With r2SCANh, we obtain for MgHgSi2As4 (I-4) a ΔE_f of -0.3 eV/atom. Calculations on Ba₈HfTi₇O₂₄ (I4/mmm, No. 139) with r2SCAN meta-GGA yield a calculated density of 6.39 g/cm3, an E_hull (compound itself excluded from the hull) of 11 meV atom⁻¹ and a cohesive energy per atom of 6.52 eV/atom. With RPBE, we obtain for the (110) MnCo₃Al₄ surface (I4/mmm, No. 139) (slab: large) (remark: relaxed again into space group Im-3m) a H adsorption energy (RPBE) of -0.42 eV, a S adsorption energy (RPBE) of -1.66 eV and a difference in energy of adsorption (H minus S) at the GGA-RPBE level of 1.24 eV. With r2SCAN meta-GGA, we obtain for WAl₂ (P6₄22, No. 181) a ΔE_f of 0.0 eV/atom. When Ca3SnO (Pm-3m) is measured, the volume is 22.59 Å³/atom (diffraction). Calculations on antiperovskite Ca₃SnO with HSE06 hybrid DFT yield a volume per atom of 22 Å^3/atom. With HSE06 hybrid DFT, we obtain for La₄AgO₇ (C2/m, No. 12) a ΔE_f of -2.9 eV/atom. Calculations on Bi2AsS2 (C2/m) with r2SCAN+D4 yield a calculated density of 7.14 g/cm3 and an E_hull (compound itself excluded from the hull) of 15 meV atom⁻¹. With r2SCAN meta-GGA, we obtain for Heᵢ in Zr₃InN (Cmcm, No. 63) a binding energy for single-He insertion of -2.41 eV, a volume change on inserting one He atom of 5.8 Å^3 and a change in total magnetic moment of the cell on adding one He atom of 0.00 μB. With r2SCANh, we obtain for PbMg23Zn8S32 (P-42m) a magnetic moment per atom of 0.0 μ_B/atom. With r2SCAN+U, we obtain for La₁₆ZnNi₇Ir₈O₄₈ (P1̄, No. 2) a calculated density of 8.34 g/cm3 and an E_hull (compound itself excluded from the hull) of 2 meV atom⁻¹. Calculations on PdRu₁₁O₄₈ (C2, No. 5) with r2SCAN+rVV10 (remark: the magnetic order is undecided) yield a magnetic moment per atom of 0.0 μ_B/atom. With r2SCANh, we obtain for CaBe₁₅Si₁₆As₃₂ (I4̄, No. 82) a calculated VBM–CBM gap of 1.7 eV. With r2SCAN meta-GGA, we obtain for HfTi₄N₄ (C2/m, No. 12) a calculated density of 7.11 g/cm3, an E_hull (compound itself excluded from the hull) of 52 meV atom⁻¹, a cohesive energy per atom of 6.68 eV/atom and a DOS(E_F) of 0.57 per eV per atom. With r2SCAN meta-GGA, we obtain for Sr24Nb15O60(SeO4) (R3m) a volume per atom of 16 Å^3/atom. Calculations on K2NiF4-type Sr₂TiO₄ with r2SCAN for the defects, against the other code's G0W0 band edges yield a p-type Fermi-level pinning energy relative to the G₀W₀ valence band maximum of 1.15 eV and an n-type pinning energy below the G0W0 conduction band minimum of -1.22 eV. Calculations on Sr3Ga2O6 (I4/mmm) (ion: Cu, by: interstitial, directions: 1) with a search for hops corrected in HSE06 (with a learned potential, which alone relaxed some or all structures) yield a HSE06-calculated migration energy E_m of Cu_i along the easiest route of 0.355 eV. Calculations on BaLa₄O₆ (Cmcm, No. 63) with r2SCAN meta-GGA yield a calculated density of 6.65 g/cm3, an E_hull (compound itself excluded from the hull) of 106 meV atom⁻¹, a cohesive energy per atom of 6.41 eV/atom and a DOS(E_F) of 0.23 per eV per atom. With DFT (PBEsol), we obtain for pyrite-type ZnSe₂ (Pa3̄, No. 205) a magnetic moment per atom of 0.0 μ_B/atom. Calculations on Sc₂CuAl₃ (R3̄m, No. 166) with DFT (PBEsol) yield a shear modulus of 69 GPa and an elastic modulus of 168 GPa. Calculations on LaPdAs (P6₃/mmc, No. 194) with DFT (PBEsol) yield a calculated density of 8.19 g/cm3, an E_hull (compound itself excluded from the hull) of -63 meV atom⁻¹ and a DOS(E_F) of 0.19 per eV per atom. With r2SCAN meta-GGA, we obtain for NiZr₂S₄ (Cm, No. 8) a calculated density of 4.53 g/cm3, an E_hull (compound itself excluded from the hull) of -3 meV atom⁻¹ and a cohesive energy per atom of 5.55 eV/atom. With r2SCAN meta-GGA, we obtain for wurtzite InP (P63mc) a magnetic moment per atom of 0.0 μ_B/atom. Calculations on Co₂Si(P₂O₇)₂ (C2/c, No. 15) with r2SCAN+U yield a shear modulus of 48 GPa and an elastic modulus of 118 GPa. With r2SCAN meta-GGA, we obtain for ZrS₃ (P2₁/m, No. 11) an electronic contribution to the dielectric constant from r2SCAN of 6.98.